Simulation summary

With r2SCAN+rVV10, we obtain for hexagonal Ru$_3$ThB$_2$ (P6/mmm, #191) a ΔE$_f$ of -0.55 eV/atom.
With r²SCAN, we obtain for NaGaO2 (R-3m) a ΔE$_f$ of -2.05 eV/atom.
With r²SCAN, we obtain for tetragonal NiSmSb$_2$ (P4/nmm, #129) a ΔE$_f$ of -0.79 eV/atom.
Calculations on tetragonal InTh$_2$As (P4/mmm, #123) with r²SCAN yield a ΔE$_f$ of -0.85 eV/atom.
Calculations on Tl2SrXeSe2 (R-3m) with rev-vdW-DF2 yield a ΔE$_f$ of -0.89 eV/atom.
Calculations on Rb2CF6 (P-4) with r²SCAN yield a ΔE$_f$ of -2.35 eV/atom.
With r²SCAN, we obtain for hexagonal BaNaSb (P$\bar{6}$2m, #189) a ΔE$_f$ of -1.07 eV/atom.
Calculations on tetragonal CuNa$_2$KO$_2$ (I4mm, #107) with r²SCAN yield a ΔE$_f$ of -1.23 eV/atom.
With r2SCAN+rVV10, we obtain for tetragonal NbSiAs (P4/nmm, #129) a ΔE$_f$ of -0.67 eV/atom.
With r²SCAN, we obtain for orthorhombic VAg$_3$S$_4$ (Pmn2$_1$, #31) a ΔE$_f$ of -0.50 eV/atom.
Calculations on InAlS3 (Cc) with r²SCAN yield a ΔE$_f$ of -0.98 eV/atom.
With r²SCAN, we obtain for Y10Mg11In12O44 (P1) a ΔE$_f$ of -2.78 eV/atom.
With r2SCAN+rVV10, we obtain for orthorhombic InBaRbTe$_3$ (Cmcm, #63) a ΔE$_f$ of -1.24 eV/atom.
Calculations on Ca2AgGa (Amm2) with r²SCAN yield a ΔE$_f$ of -0.38 eV/atom.
Calculations on cubic Cd$_2$AuAg (Fm$\bar{3}$m, #225) with PBE yield a ΔE$_f$ of -0.14 eV/atom.
With r²SCAN, we obtain for TaMo3S6 (Pm) a ΔE$_f$ of -0.93 eV/atom.
Calculations on YPtAl (Pnma) with r²SCAN yield a ΔE$_f$ of -1.24 eV/atom.
With r2SCAN+rVV10, we obtain for BaCuScTe3 (Cmcm) a ΔE$_f$ of -1.37 eV/atom.
Calculations on hexagonal lanthanum oxysulphide with r²SCAN yield a ΔE$_f$ of -3.46 eV/atom. Measurements on it find a formation enthalpy of -1724 kJ/mol, or -3.573 eV/atom (powder, average of compiled experimental values).
Calculations on monoclinic WKRbO$_4$ (C2/m, #12) with r²SCAN yield a ΔE$_f$ of -2.37 eV/atom.
With r²SCAN, we obtain for trigonal K$_{26}$Si$_6$O$_{25}$ (P3, #143) a ΔE$_f$ of -2.12 eV/atom.
With LDA, we obtain for hexagonal BaRb$_3$H$_5$ (P6$_3$/mmc, #194) a ΔE$_f$ of -0.37 eV/atom.
With r2SCAN+rVV10, we obtain for trigonal ScTlS$_2$ (P3m1, #156) a ΔE$_f$ of -1.52 eV/atom.
With r2SCAN+rVV10, we obtain for orthorhombic MgBa$_3$S$_3$Cl$_2$ (Pnma, #62) a ΔE$_f$ of -2.40 eV/atom.